TaScC₂ (R3̄m), (101̄4) facet
functional: r2SCAN
remark: on (10−14), C next to Sc, H to C and Sc
barrier to splitting gaseous CH4 in r2SCAN: 1.1 eV
barrier to splitting adsorbed CH4 in r2SCAN: 1.24 eV
transition-state energy for splitting CH4 in r2SCAN: 1.10 eV

TiV2C2 (Fddd)
functional: r2SCAN
shear modulus: 109 GPa
Young's modulus: 278 GPa

Sc₃CH₃F₈ (Cm)
functional: r2SCAN
magnetic moment: 0.0 μB per atom

type-VIII clathrate elemental tin
functional: r2SCAN+rVV10
bulk modulus: 40 GPa
experimental value: Sn (I41/amd): bulk modulus 58.2 GPa (cast)

AuCu (C2/m)
functional: r2SCAN
volume: 15 Å³ per atom
experimental value: AuCu (P4/mmm): volume 14.39 Å³/atom (diffraction)

Ba₃LiSiTe₄I₃ (P6₃), Sb-for-Te substitution
functional: the study of a defect (r2SCAN, against HSE06's band edges)
defect's formation energy in mid-gap, under the growth that favours it: 2.05 eV
peak energy of the acceptor's emission: 0.97 eV

TaWTcC2N (Amm2), (001) surface
functional: PBEsol
surface energy: 2.4 J/m²

VTi₄N₅ (Immm)
functional: r2SCAN
volume: 9 Å³ per atom

Ti₄Au₂N₃ (P3̄m1)
functional: PBEsol
density: 9.79 g/cm³
energy above competing phases: 22 meV/atom
states at Fermi level: 0.50 per eV per atom

Ga₈Pd₃Tb₃ (Imm2), (130) facet
functional: r2SCAN
surface energy: 1.2 J/m²

half-Heusler RuZrSb
functional: r2SCAN
formation energy: -0.7 eV per atom

Ag₂Ba₅Li₃Te₅F₅ (P4̄m2)
functional: HSE06
magnetic moment: 0.0 μB per atom

Cu₄CoGe (P2₁/m), (010) facet
functional: r2SCAN
work function: 4.8 eV

Sn₆Pd₆Zr₅Sb₃ (P222₁), (100) facet
functional: PBEsol
surface energy: 0.2 J/m²

AuCo₇As₁₆O₄₈ (C2/m)
functional: HSE06
density: 5.90 g/cm³
energy above competing phases: 18 meV/atom

Pt2Se3 (R-3m), (0001) surface
functional: r2SCAN+rVV10
work function: 5.2 eV

GdGaO3 (Pnma), (100) surface
functional: r2SCAN
surface energy: 1.4 J/m²

Ni₂ZrY (Amm2)
functional: PBEsol
shear modulus: 30 GPa
Young's modulus: 83 GPa

Tl2Ag7Zn16Al7Te32 (Cm)
functional: HSEsol
formation energy: -0.5 eV per atom

Ta₂Ti₃BiCa₃CsO₁₆ (P1̄)
functional: r2SCAN
shear modulus: 59 GPa
Young's modulus: 149 GPa

NdBCS (Cmce)
functional: r2SCAN
formation energy: -1.2 eV per atom

Mn2Be6Si (P-3m1)
functional: r2SCAN
density: 3.99 g/cm³
energy above competing phases: 32 meV/atom
cohesive energy: 3.93 eV/atom
states at Fermi level: 0.04 per eV per atom

Ga₄PtCs₆S₁₀ (C2/m), (001) facet
functional: r2SCAN
ionization energy: 3.5 eV

La₂Sr₂₉O₃₂ (I4/mmm), elements: metals
functional: r2SCAN
energy of the cheapest swap of two unlike atoms: 0.14 eV

MoW₂ZrScC₅ (Pm), dilute Cu solute
functional: r2SCAN
heat of solution of Cu: 3.21 eV
heat of solution of Cu at saturation: 3.21 eV
change of volume by one atom of Cu: 9.4 Å³
excess of the heat at saturation over that from the element: 0.00 eV

TaSc₄C₄ (C2/m), (010) facet
functional: r2SCAN
surface energy: 1.6 J/m²

LaSI (lanthanum sulfoiodide) (Pmmn), (001) facet
functional: r2SCAN+rVV10
ionization energy: 7.0 eV

K2PbSi3O9 (P63/m)
functional: HSE06
theoretical least direct gap: 4.52 eV

Nb₂CaO₄ (Cmcm), (001) facet
functional: r2SCAN
adsorption energy of whole N2 in r2SCAN: -1.01 eV

CuZrAs₂ (P4/nmm)
functional: r2SCAN
formation energy: -0.7 eV per atom

cubic dicalcium silicide
functional: r2SCAN
formation energy: -0.5 eV per atom
experimental value: Ca2Si (Pnma): formation enthalpy -168 kJ/mol, or -0.5804 eV/atom (powder, 298 K, Knudsen effusion mass spectrometry and microbalance)

Ir₁₅Os₃W₁₄ (P1)
functional: r2SCAN
magnetic moment: 0.0 μB per atom